| Formula | Space group | System | observed | Functional | Remark | Result |
|---|---|---|---|---|---|---|
| Zn2SSe | P63mc | - | - | r2SCAN | doubtful: it includes the strain energy of another functional's geometry | formation energy from the elements -0.91 eV per atom |
| MgCu2TiO4 | P-6m2 | - | - | rigid-ion Morse (force field) | - | mean atomic volume 10.2 Å³ per atom |
| ZrGeO4 | Cmmm | - | - | LDA | - | calculated E_gap 1.28 eV |
| SnPtS4 | P-3m1 | - | - | r2SCAN+rVV10 | - | compression modulus 43 GPa |
| MoSSe | P-6m2 | P-6m2 order with 5% unlike pairs | - | LAK | doubtful: it includes the strain energy of another functional's geometry | energy relative to the P-6m2 ordering with 30% unlike pairs -0.962 meV/atom |
| WSeTe | P-6m2 | - | - | TPSS | doubtful: it includes the strain energy of another functional's geometry | formation energy from the elements -0.26 eV per atom |
| Si2CN | R-3m | - | - | LDA | - | theoretical density 3.967 g cm⁻³; average nearest-neighbour interatomic distance 2.034 Å; unit-cell parameter a 2.897 Å; c-axis length 14.20 Å; mean bond length between the Si site and its 6 nearest neighbours 2.049 Å |
| YCrO3 | Pnma | - | - | MACE-MPA-0 (machine-learned potential) | not the ground state | mean atomic volume 11.5 Å³ per atom |
| TaVN2 | P-6 | +1.5% uniaxial strain along [0001], other dimensions held | - | PBE | doubtful | N(E) within ~0.4 eV of E_F 0.266 states/eV per atom |
| NbMoPt6 | P-6m2 | - | - | r2SCAN+rVV10 | - | N(E) within ~0.2 eV of E_F 0.546 states/eV per atom |
| LaMnAu2 | P4/mmm | -1% biaxial strain in the (001) plane | - | PBEsol | - | out-of-plane strain ε_⊥ for the (001) orientation 0.996 % |
| NbP | P-6m2 | -2.25% biaxial strain in the (10-10) plane | - | optB88-vdW | - | N(E) within ~0.2 eV of E_F 0.354 states/eV per atom; average Fermi velocity 3.229 10⁵ m/s; strain energy per atom 17.51 meV/atom; mean in-plane stress σ_∥ (positive = tensile) -7.757 GPa |
| HfZr2TiSi4 | Pm | -2% biaxial strain in the (001) plane | - | r2SCAN | - | mean atomic volume 16.3 Å³ per atom |
| Mo4SSe7 | Cm | at 1 GPa | - | PBE+D3(BJ) | - | mean atomic volume 19.1 Å³ per atom |
| NiCo3Si8 | R-3m | at 7.5 GPa | - | SevenNet-0 (machine-learned potential) | - | mean atomic volume 12.4 Å³ per atom |
| stishovite (SiO2) | P42/mnm | at 5 GPa | SiO2 (P42/mnm) at ambient pressure: Young's modulus 536.2 GPa (single crystal, Hill average of measured single-crystal constants); SiO2 (stishovite (rutile structure), P42/mnm) at ambient pressure: C11 453 GPa (298 K), C12 211 GPa (298 K), C13 203 GPa (298 K); SiO2 (stishovite, P42/mnm) at ambient pressure: shear modulus 220 GPa (298 K, Voigt-Reuss-Hill average) | PBEsol | - | G_VRH 218.0 GPa; E_Hill 532.5 GPa; elastic tensor component C11 452.6 GPa; elastic tensor component C12 236.0 GPa; elastic tensor component C13 197.9 GPa |